rhombohedral SrB₂S₄ (R3̄); PBEsol ΔSCF, scaled to measurement; position of the lowest-energy 4f-5d absorption band of trivalent cerium: 3.13 eV; Eem(Ce³⁺, 5d → 4f): 2.81 eV
orthorhombic SrIBr (strontium bromoiodide) (Pnma); PBEsol ΔSCF, scaled to measurement; position of the lowest-energy 4f-5d absorption band of trivalent cerium: 4.04 eV; Eem(Ce³⁺, 5d → 4f): 3.45 eV